Ra<sub>2</sub>TiO<sub>4</sub> (Pna2<sub>1</sub>) / r2SCAN meta-GGA / computed smallest direct band-gap energy E<sub>g</sub>,dir: 4.54 eV
SrMg<sub>5</sub>Sb<sub>4</sub> (P-3m1) / HSE06 hybrid DFT / computed smallest direct band-gap energy E<sub>g</sub>,dir: 1.84 eV
Pb5Bi2O4F8 (P-1) / r²SCAN+rVV10 / computed smallest direct band-gap energy E<sub>g</sub>,dir: 2.94 eV
Pb<sub>3</sub>TeI<sub>3</sub>Cl (P-3m1) / HSE06 hybrid DFT / computed smallest direct band-gap energy E<sub>g</sub>,dir: 1.82 eV
Tl<sub>2</sub>AcAuTe<sub>3</sub> (R3m) / HSE06 hybrid DFT / computed smallest direct band-gap energy E<sub>g</sub>,dir: 0.39 eV
YAlN<sub>2</sub> (P3m1) / HSE06 hybrid DFT / computed smallest direct band-gap energy E<sub>g</sub>,dir: 4.01 eV
TiSnO<sub>4</sub> (Pc) / HSE06 hybrid DFT / computed smallest direct band-gap energy E<sub>g</sub>,dir: 3.74 eV
Lu<sub>2</sub>O<sub>2</sub>S (P-3m1) / r2SCAN meta-GGA / computed smallest direct band-gap energy E<sub>g</sub>,dir: 3.57 eV [experiment: optical gap = 4.48 eV (at an unstated temperature, by diffuse reflectance, on a powder)]
LiAlF<sub>4</sub> (Cccm) / HSE06 hybrid DFT / computed smallest direct band-gap energy E<sub>g</sub>,dir: 9.82 eV
NaZnSb (Pnma) / HSE06+D3 / computed smallest direct band-gap energy E<sub>g</sub>,dir: 0.87 eV / volumetric mass density: 5.30 g/cc / decomposition energy (negative if stable): 8 meV atom⁻¹
ScPa3N6 (R-3) / r2SCAN meta-GGA / computed smallest direct band-gap energy E<sub>g</sub>,dir: 1.65 eV
MgZn<sub>3</sub>Ti<sub>2</sub>O<sub>8</sub> (C2/m) / HSE06 hybrid DFT / computed smallest direct band-gap energy E<sub>g</sub>,dir: 4.08 eV